Computed values

Calculations on URu2Si2 in I4/mmm with PBE0 yield a spin moment per U atom of 2.36 μB. When it is measured, the ordered moment is 0.03 μB (CeCu2Si2 type, for U).

Calculations on USi3 in Pm-3m with r2SCAN+D4 yield a spin moment per U atom of 1.02 μB.

With PBE0, we obtain for UO2 in Fm-3m a spin moment per U atom of 1.71 μB. Experimentally, it has an ordered moment of 1.74 μB (for U).

Calculations on hexagonal uranium diboride in P6/mmm, #191 with LAK yield a spin moment per U atom of 1.27 μB.

With OFR2, we obtain for UN in Fm-3m a spin moment per U atom of 1.00 μB. As measured, UN (Fm-3m) has an ordered moment of 0.75 μB (NaCl type, for U, extrapolated to 0 K, neutron diffraction).